Simulation summary

| crystal | symmetry | case | method | remark | volume per atom [Å3/atom] | experiment |
|---|---|---|---|---|---|---|
| cubic LaTiO3 | Pm-3m | at 4 GPa | r2SCAN | - | 12 | LaTiO3 (Pm-3m) at ambient pressure: volume = 12.05 Å³/atom (diffraction) |
| HfZrSi2C4 | P3m1, no. 156 | biaxial ε_∥ = +1.5%, (0001) plane | PBEsol | - | 13 | - |
| Ir7Fe2 | P-31m, no. 162 | - | PBEsol | not the ground state | 13 | - |
| In2AlAs3 | I4/mmm, no. 139 | - | PBEsol | - | 21 | - |
| CdHgZn2Te4 | Cm, no. 8 | biaxial ε_∥ = -0.5%, (001) plane | Stillinger-Weber (force field) | - | 31 | - |
| Sc3Pd2Al3Ga | P-6 | - | TM | - | 17 | - |
| Cd2GeO4 | I4/mmm, no. 139 | - | MACE-MPA-0 (machine-learned potential) | - | 12 | Cd2GeO4 (Pnma): volume = 13.54 Å³/atom (diffraction) |
| In3VO7 | R3m, no. 160 | biaxial ε_∥ = -1%, (0001) plane | PBEsol | - | 15 | - |
| SrLi2Se2 | C2/c, no. 15 | - | PET-OMat-S (machine-learned potential) | - | 25 | - |
| Fe3Co2PtNi2 | Fmmm, no. 69 | - | EAM (force field) | - | 11 | - |
| Ti2TaNbCo4Al4 | Cm, no. 8 | biaxial ε_∥ = -3%, (001) plane | r2SCAN | - | 13 | - |
| Au5Al2 | I4/mmm, no. 139 | under 2.5 GPa pressure | EAM (force field) | - | 17 | - |
| C20H8N2S4 | P2_1, no. 4 | - | rev-vdW-DF2 | - | 12 | volume = 12.16 Å³/atom (298 K, diffraction) |
| YScZr6Cu4 | I4mm, no. 107 | - | PBEsol | doubtful: it relaxed to a cell whose proportions differ from the given one's by over 8% | 19 | - |
| Zn2Hg2SSe3 | P3m1, no. 156 | biaxial ε_∥ = +1.6%, (0001) plane | Stillinger-Weber (force field) | - | 25 | - |
| Sc3As2Se | P6_3/mmc, no. 194 | ε_[0001] = +1.5%, uniaxial | PBEsol | - | 20 | - |
| TaRuCu4 | F-43m | - | SCAN+rVV10 | - | 12 | - |
| Hf4Si2CN | P-3m1 | - | SevenNet-0 (machine-learned potential) | - | 15 | - |
| Nb2Al | I4/mmm, no. 139 | - | r2SCAN | - | 17 | - |
| Mg3Ag2P2S | P4/mmm, no. 123 | - | PET-OMAD-S (machine-learned potential) | - | 18 | - |
| AgAlS2 | Amm2 | - | r2SCAN | - | 21 | AgAlS2 (P3m1): volume = 18.14 Å³/atom (diffraction) |
| Pd2Te3 | R-3 | - | r2SCAN | - | 25 | - |
| SrTiIrAl | F-43m, no. 216 | - | vdW-DF-cx | - | 18 | - |
| Y2InGa2N5 | I4mm, no. 107 | - | MACE-MPA-0 (machine-learned potential) | - | 13 | - |
| CoNi2Sb8 | P-1, no. 2 | - | LDA | - | 22 | - |
| Mg6SSe2Te3 | Pm | - | PBEsol | - | 29 | - |
| NiAu8 | I4/mmm | - | EAM (force field) | - | 16 | - |
| Sr3CaNi4O8 | Pm, no. 6 | - | PBEsol | doubtful | 12 | - |
| Sr2LaTaO6 | C2/m, no. 12 | biaxial ε_∥ = -2%, (001) plane | MACE-MPA-0 (machine-learned potential) | - | 15 | - |
| HfVF6 | Fm-3m, no. 225 | - | r2SCAN | - | 17 | volume = 16.25 Å³/atom (diffraction) |
| BaAgAlF6 | P312, no. 149 | under 1.5 GPa pressure | PBEsol | - | 16 | - |
| Ta6FeBi2 | P-62m, no. 189 | - | WC | - | 19 | - |